First-principles data

Within DD-r2SCANH, magnesium molybdate (C2/c) is found to have a calculated smallest direct gap of 5.553 eV. In experiments on MgMoO4 (C2/m), the optical gap is 4.97 eV (the energy at which the edge's Urbach tails converge, from 100 to 500 K, by optical absorption, on a single crystal). NiRu₂Sc₃ (P4/mmm) was studied in r2SCAN, where its volume per atom equals 16.1 A^3/atom. ZnSiO3 (C2/m) was studied in PBEsol, where its volume per atom equals 9.5 A^3/atom. In the lab, ZnSiO3 (C2/c) shows a volume of 11.05 Å³/atom (diffraction). AlAs₂Ga₂InN₂ (Pm) (+1.5% (001) biaxial strain) was studied in PET-OMat-S (machine-learned potential) (remark: without LO-TO splitting), where its highest optical phonon frequency at Γ equals 533 cm^-1. Within r2SCAN+SOC, Mg₅Sr (P6/mmm) is found to have a ΔEf of -0.05 eV/atom. Within rev-vdW-DF2, CuRu₂Sc₃ (P4/mmm) (remark: doubtful: it includes the strain energy of another functional's geometry) is found to have a ΔEf of -0.55 eV/atom. Within HSE06, VSeTe (C2/m) is found to have a net magnetic moment μ of 0.42 μ_B/atom. Within PBEsol, H₆IrK₂Na (Fm-3m) (-1.6% (110) biaxial strain) is found to have an E_strained − E_unstrained of 1.492 meV per atom and a mean biaxial stress (tension positive) of -1.206 GPa.